DFT results

TaHfLaO₆ (Pna2₁, No. 33) by r²SCAN -> atomic volume 13.4 Å³/atom
L12 Pt₃Hf, (111)-oriented surface by r²SCAN -> work function 5.16 eV
Ta₂TiC₂ (R-3m, No. 166) by r²SCAN -> volumetric mass density 11.65 g cm⁻³, energy above the convex hull of competing phases -24 meV atom⁻¹, cohesive energy 8.02 eV atom⁻¹, total density of states (TDOS) at EF 0.19 per eV per atom
L21 MnRu₂Ge by r²SCAN -> shear modulus 127 GPa, tensile modulus 324 GPa
GaTa₃Si₅ (C2, No. 5), (13-1)-oriented surface by r²SCAN -> surface energy γ 2.13 J m-2
Re₂₃Zr₄Sc₉ (P31m, No. 157), (11-22)-oriented surface by r²SCAN -> surface energy γ 2.77 J m-2
Al₄CoSr (Pmma, No. 51), (102)-oriented surface, NSP calculation by r²SCAN -> work function 3.49 eV
TlTaO3 (R3m) by r²SCAN -> atomic volume 13.4 Å³/atom
GeNb₂Mo₂S₈ (P2₁/c, No. 14), (001)-oriented surface by band alignment (HSE06, as a correction to r2SCAN+rVV10) -> limiting carrier injection barrier from rutile TiO₂ (HSE06) -3.40 eV, HSE06 valence band offset Ev(rutile TiO₂) − Ev(material) -3.40 eV, ΔEc vs rutile TiO₂ (HSE06, most stable face) 1.31 eV
InBiLi₄O₆ (P2/c, No. 13) by r²SCAN -> atomic volume 10.3 Å³/atom
In₄Sr₅ (C2/m, No. 12), (100)-oriented surface by r²SCAN -> NH₃ adsorption energy ΔE_ads in the molecular state from r2SCAN -0.73 eV
MnMg₂GeO₆ (R-3, No. 148) by r2SCAN+U -> volumetric mass density 4.67 g cm⁻³, energy above the convex hull of competing phases 5 meV atom⁻¹
Al₁₇Co₇FeGe₃ (Amm2, No. 38) by r²SCAN -> atomic volume 13.6 Å³/atom
La₂NS (P6₃/mmc, No. 194), (10-11)-oriented surface by r²SCAN -> work function 2.75 eV
TlDySe2 (R-3m) by HSE (remark: 4f levels left out) -> calculated min. direct gap 2.53 eV, calculated band gap including spin-orbit coupling 1.61 eV
Ruddlesden-Popper Fe₂Sr₃O₆ by r²SCAN -> highest magnetic moment on any atom 3.57 μ_B, magnetization 0.00 T, energetic preference for ferromagnetism over the lowest-lying alternative ordering -265 meV per magnetic atom
Al₂Zn₂Te₅ (P2₁, No. 4) by HSEsol -> net spin moment 0.00 μB per atom
Ac₄Sb₃F₃ (R-3m, No. 166) by G0W0 with spin-orbit coupling -> calculated band gap 0.60 eV
CeInB₂O₆ (R-3, No. 148) by HSE -> atomic volume 12.0 Å³/atom
AuPt₄Fe₅ (P4/nmm, No. 129) by r²SCAN (remark: the magnetic order is undecided) -> net spin moment 0.00 μB per atom
Hf₃ScCsN₅ (C2/m, No. 12) by r2SCAN+rVV10 -> calculated band gap 0.00 eV
Ba₂P₂S₆ (P2₁/c, No. 14) by r²SCAN -> incompressibility 26 GPa
Ru₂GdSi₂ (I4/mmm, No. 139) by r²SCAN -> highest magnetic moment on any atom 7.10 μ_B, magnetization 1.00 T, magnitude of the spin polarization at the Fermi level 13 %, energetic preference for ferromagnetism over the lowest-lying alternative ordering 5 meV per magnetic atom; vs measured: ordered moment = 6.98 μB (tetragonal ThCr2Si2-type, for Gd, 5 K, neutron powder diffraction), saturation moment per atom = 1.4 μB (ThCr2Si2-type tetragonal, forced ferromagnetic, single crystal, 5 K, magnetization)
Ti₂InLaSb₂O₁₂ (P312, No. 149) by G0W0@r2SCAN, before the exciton -> one-shot GW bandgap before subtracting the exciton binding energy 4.94 eV